First-principles data

At the PBEsol level, YLuAgO2 (I4mm) (remark: without LO-TO splitting) shows a highest Γ-point phonon frequency of 539 1/cm. According to r2SCAN, trigonal Pd2In3 (P-3m1) (+2% axial strain in the [11-20] direction) (remark: doubtful: the k-mesh, or the interpolation on it, may be too coarse; without LO-TO splitting) has a highest Γ-point phonon frequency of 178 1/cm. According to GFN1-xTB (tight binding), rhombohedral Ga4AlSbAs4 (R3m) (remark: without LO-TO splitting) has a highest Γ-point phonon frequency of 321 1/cm. According to SOGGA, cubic Ca3AlO (Pm-3m) (+1% axial strain in the [110] direction) (remark: doubtful: the k-mesh, or the interpolation on it, may be too coarse; without LO-TO splitting) has a highest Γ-point phonon frequency of 291 1/cm. At the PBE0 level, cubic Ba2MnTeO6 (Fm-3m) (biaxial ε∥ = -0.75%, (001) plane) (remark: not the ground state; without LO-TO splitting) shows a highest Γ-point phonon frequency of 725 1/cm. According to PBEsol, In2Te (Cmcm) (-2% biaxial strain in the (100) plane) (remark: without LO-TO splitting) has a highest Γ-point phonon frequency of 122 1/cm. At the PET-MAD-S 1.6 (machine-learned potential) level, ZrNb2Si6 (C222) (remark: without LO-TO splitting) shows a highest Γ-point phonon frequency of 368 1/cm. According to PBEsol, antiperovskite Sr3SnO (remark: without LO-TO splitting) has a highest Γ-point phonon frequency of 247 1/cm. At the LDA level, tetragonal ordered Hg0.6Zn0.4Te (I-4m2) (remark: without LO-TO splitting) shows a highest Γ-point phonon frequency of 188 1/cm. At the r2SCAN level, monoclinic AgInTe2O8 (C2/m) ((001) plane strained biaxially by +3%, remaining dimensions unchanged) (remark: without LO-TO splitting) shows a highest Γ-point phonon frequency of 829 1/cm. According to PBEsol, monoclinic PbSn4Se5 (C2/m) (remark: without LO-TO splitting) has a highest Γ-point phonon frequency of 140 1/cm. At the HSE06 level, hexagonal CSi3 (P-6m2) (biaxial ε∥ = +2.25%, (0001) plane) (remark: without LO-TO splitting) shows a highest Γ-point phonon frequency of 774 1/cm. According to HISS, cubic Pd3Si (Pm-3m) (using the Ni3Si cell parameters) (remark: without LO-TO splitting) has a highest Γ-point phonon frequency of 460 1/cm. At the PBEsol level, TiZrO4 (Pmc21) (remark: without LO-TO splitting) shows a highest Γ-point phonon frequency of 968 1/cm. As measured, TiZrO4 (zirconium titanate, Zr/Ti disordered, Pbcn) has a highest zone-centre phonon of 790 cm⁻¹ (powder, Raman spectroscopy). According to HSEsol, tetragonal Ta5V (P4/mmm) (remark: without LO-TO splitting) has a highest Γ-point phonon frequency of 217 1/cm. According to r2SCAN, 9R-BaRuO3 (-0.8% axial strain in the [0001] direction) (remark: without LO-TO splitting) has a highest Γ-point phonon frequency of 644 1/cm. In experiments on unstrained BaRuO3 (9-layer polytype, R-3m), the highest zone-centre phonon is 625 cm⁻¹ (single crystal, 300 K, Raman scattering). According to PBEsol, RhCu2Ga (P4/mmm) (+3% uniaxial strain along [110]) (remark: without LO-TO splitting) has a highest Γ-point phonon frequency of 248 1/cm. At the HSE06 level, Ti2AlSi (P4/mmm) (remark: without LO-TO splitting) shows a highest Γ-point phonon frequency of 360 1/cm. According to HSEsol, orthorhombic HfSc3Ir2 (Fmm2) (remark: without LO-TO splitting) has a highest Γ-point phonon frequency of 247 1/cm. At the r2SCAN level, cubic KTaO3 (biaxial ε∥ = -0.75%, (110) plane) (remark: without LO-TO splitting) shows a highest Γ-point phonon frequency of 561 1/cm. Experiment gives unstrained KTaO3 (Pm-3m) a highest zone-centre phonon of 546 cm⁻¹ (single crystal, 300 K, hyper-Raman scattering). At the r2SCAN+D3(BJ) level, trigonal H2Sb2ZrO6 (P-3m1) (remark: without LO-TO splitting) shows a highest Γ-point phonon frequency of 2040 1/cm. At the PBEsol level, MgLiCuSnS4 (I-4) (+1% biaxial strain in the (001) plane) (remark: without LO-TO splitting) shows a highest Γ-point phonon frequency of 385 1/cm. At the r2SCAN+D3(BJ) level, monoclinic ScBrI2 (C2/m) (remark: without LO-TO splitting) shows a highest Γ-point phonon frequency of 263 1/cm. At the PET-MAD-S 1.6 (machine-learned potential) level, triclinic Cu4Zn2Sn2Se7S (P1) (P = 4.5 GPa) (remark: without LO-TO splitting) shows a highest Γ-point phonon frequency of 323 1/cm. At the PET-OMat-S (machine-learned potential) level, hexagonal CsPbCO3F (P-6m2) ((0001) plane strained biaxially by +1.5%, remaining dimensions unchanged) (remark: without LO-TO splitting) shows a highest Γ-point phonon frequency of 1377 1/cm. When unstrained CsPbCO3F (P-6m2) is measured, the highest zone-centre phonon is 1407 cm⁻¹ (vibrational spectroscopy). According to r2SCAN, Al2CS (I-42d) (remark: without LO-TO splitting) has a highest Γ-point phonon frequency of 772 1/cm. According to PBEsol, orthorhombic HZnOF (Pnma) (strained +3% in shear between [100] and [010]) (remark: without LO-TO splitting) has a highest Γ-point phonon frequency of 3418 1/cm. According to r2SCAN, rhombohedral SrIrGe2 (R-3m) (biaxial ε∥ = +1.5%, (0001) plane) (remark: without LO-TO splitting) has a highest Γ-point phonon frequency of 187 1/cm. According to r2SCAN, monoclinic Ba3Sr3As2PBr3 (Cm) ((010) plane strained biaxially by +3.6%, remaining dimensions unchanged) (remark: without LO-TO splitting) has a highest Γ-point phonon frequency of 208 1/cm. At the PBEsol level, orthorhombic TaRuSi (Cmcm) (remark: without LO-TO splitting) shows a highest Γ-point phonon frequency of 464 1/cm. At the rigid-ion Morse (force field) level, rutile GeO2 (strained +2.25% in shear between [001] and [110]) (remark: without LO-TO splitting) shows a highest Γ-point phonon frequency of 976 1/cm. Experimentally, unstrained GeO2 (rutile, P42/mnm) has a highest zone-centre phonon of 870 cm⁻¹ (B2g Raman). According to PBEsol, tetragonal BeMg4Se5 (I-4) (using the BeCd4Se5 cell parameters) (remark: without LO-TO splitting) has a highest Γ-point phonon frequency of 416 1/cm.